Simulation summary

MoCoP2 (space group Pnma); r2SCAN meta-GGA; volume 13 Å^3/atom
Y2CuSi3 (space group Imm2); r2SCAN meta-GGA; volume 19 Å^3/atom
Ca3CdBr6Cl2 (space group C2/m); r²SCAN+rVV10; volume 30 Å^3/atom
SrMg3Cl8 (space group R-3m); r²SCAN+rVV10; volume 26 Å^3/atom
Ba6Sr2Cu7CoO24 (space group Pmm2); r2SCAN meta-GGA; volume 12 Å^3/atom
RbAg2SbSe4 (space group I-42m); r²SCAN+rVV10; volume 29 Å^3/atom
YCuSe2 (space group Pnma); r2SCAN meta-GGA; volume 23 Å^3/atom
TlYBi2O6 (space group R3); r2SCAN meta-GGA; volume 16 Å^3/atom
Ba6Au3Br2 (space group C2/m); r2SCAN meta-GGA; volume 42 Å^3/atom
Ba3Gd2MoO9 (space group C2/c); r2SCAN meta-GGA; volume 16 Å^3/atom
SrNiSi3 (space group I4mm); r2SCAN meta-GGA; volume 17 Å^3/atom
BaAu5Ga2 (space group Pnma); r2SCAN meta-GGA; volume 21 Å^3/atom
Mn6Ga2N (space group P4/mmm); r2SCAN meta-GGA; volume 14 Å^3/atom
NaPrP2S6 (space group P2_1/c); r2SCAN meta-GGA; volume 23 Å^3/atom; vs experiment: volume = 22.27 Å³/atom (298 K, diffraction)
Y4SnSe2S (space group Imma); r²SCAN+rVV10; volume 25 Å^3/atom
NaBa3FeO6 (space group R-3c); r²SCAN+U; volume 15 Å^3/atom
BaMgIn (space group C2/m); r2SCAN meta-GGA; volume 34 Å^3/atom
Sc3Hf2Zr3 (space group Immm); r2SCAN meta-GGA; volume 23 Å^3/atom
YScGeO5 (space group C2/c); r2SCAN meta-GGA; volume 13 Å^3/atom
Zr6Mn7 (space group C2/m); r2SCAN meta-GGA; volume 18 Å^3/atom
Ba2Ir2Si2B (space group C2/m); r2SCAN meta-GGA; volume 23 Å^3/atom
MnCoRhSb (space group F-43m); r2SCAN meta-GGA; volume 15 Å^3/atom
Rb2Pu3O8(SeO3)2 (space group P-1); r²SCAN+U; volume 18 Å^3/atom
K2TbTmO4 (space group P2/m); r2SCAN meta-GGA; volume 16 Å^3/atom